crystal  symmetry  system  theory  remark  result  experiment
rodolicoite (iron phosphate)  -  -  PET-OMat-S (machine-learned potential)  not the ground state  volume 15 Å³/atom  volume = 13.66 Å³/atom (293 K, diffraction)
ordered Zr₀.₅Ti₀.₅Ge  Amm2  -  PET-MAD-S 1.6 (machine-learned potential)  -  shear modulus (Hill average) 38.63 GPa; Young's modulus (Hill average) 103.6 GPa; Poisson's ratio (Hill average) 0.341; longitudinal speed of sound in a polycrystal 4.874 km/s; transverse speed of sound in a polycrystal 2.395 km/s; elastic Debye temperature 308.2 K  -
LaH₂F  P6/mmm  -  MS2  -  volume 17 Å³/atom  -
MgHfSc₂  Pmm2  at 8 GPa  DFT (PBEsol)  -  density of states within about 0.2 eV of the Fermi level 1.261 states/eV per atom  -
Sr₃TiRu₂O₉  Cmmm  +1.5% uniaxial strain along [100]  DFT (PBE)  -  lattice constant a 5.669 Å; lattice constant b 16.68 Å; lattice constant c 3.950 Å; density 5.842 g/cm³; mean distance to the nearest neighbour 2.131 Å; shortest distance from Ru to its first shell of neighbours 1.975 Å  -
B2NAs  P-4m2  +1% biaxial strain in the (110) plane, other dimensions held  GFN1-xTB (tight binding)  -  lowest optical phonon at the zone centre (negative if imaginary) 305.6 cm⁻¹  -
platinum silicide  P2₁3  -  rev-vdW-DF2  -  calculated band gap 0.0 eV  PtSi (B31, Pnma): band gap = 0 eV (a metal, no gap)
Mg₂ZnO₃  P-3m1  -2.4% uniaxial strain along [0001]  DFT (PBE)  -  lowest optical phonon at the zone centre (negative if imaginary) 139.3 cm⁻¹; mean electronic relative permittivity 3.719; long-wavelength refractive index (mean over directions) 1.928  -
Mo₆GaAs  Pm-3  -  PET-OMAD-S (machine-learned potential)  without LO-TO splitting  highest zone-center phonon 280 cm-1  -
strontium titanate  R3m  -  rigid-ion Morse (force field)  -  volume 12 Å³/atom  SrTiO3 (Pm-3m): volume = 11.91 Å³/atom (diffraction)
WGeO4  P4/mmm  -  MACE-MPA-0 (machine-learned potential)  -  lowest optical phonon at the zone centre (negative if imaginary) -289.2 cm⁻¹  -
ordered Hf₀.₇₅Ti₀.₂₅O₂  Pmm2  -  WC  -  calculated smallest direct gap 2.870 eV  -